First-principles data

thortveitite (Sc2Si2O7) [C2/m] by r²SCAN+U → shear modulus G 78 GPa, Young's modulus of elasticity 204 GPa [expt.: Young's modulus 229 GPa (beta (type C), ceramic, 300 K, nanoindentation)]
triclinic CaSi2O5 by r²SCAN+U, scaled to measurement → Mn²⁺ luminescence energy from r2SCAN+U 2.27 eV
tetragonal PbCa2Ge2 [P4/mbm] by DFT-r2SCAN → E_form -0.6 eV atom⁻¹
trigonal GaMo2 [P-3m1] by DFT-r2SCAN → mean atomic volume 15 Å³/atom
AgCuS [Pnma] by DFT-r2SCAN → mean atomic volume 18 Å³/atom [expt.: AgCuS (Pmc21): volume 17.58 Å³/atom (13 K, diffraction)]
tetragonal Ga2MgGeN4 [I-42m] by G0W0@r²SCAN → calculated G0W0 band gap 3.79 eV
rhombohedral RuBa4O6 [R-3c] by DFT-HSE06 → calculated VBM–CBM gap 1.9 eV
trigonal ordered Cd0.25Zn0.75O [P3m1] by DFT-r2SCAN (remark: no self-trapped carrier was found) → self-trapping energy of the hole polaron 0.00 eV
orthorhombic Y2AsO [Pmmn] by r²SCAN+rVV10 → shear modulus G 52 GPa, Young's modulus of elasticity 131 GPa
Sr6YGa(BO3)6 [R-3] by r²SCANh → magnetization M 0.0 Bohr magnetons per atom
tetragonal MgAcTe [I4/mmm] by r²SCAN+rVV10 → theoretical density 6.25 g cm⁻³, energy above the lowest-energy combination of other phases 242 meV atom⁻¹, E_coh 3.64 eV atom⁻¹, DOS at E_F 0.65 per eV per atom
cubic HgAu [Pm-3m] by DFT-r2SCAN → E_form 0.1 eV atom⁻¹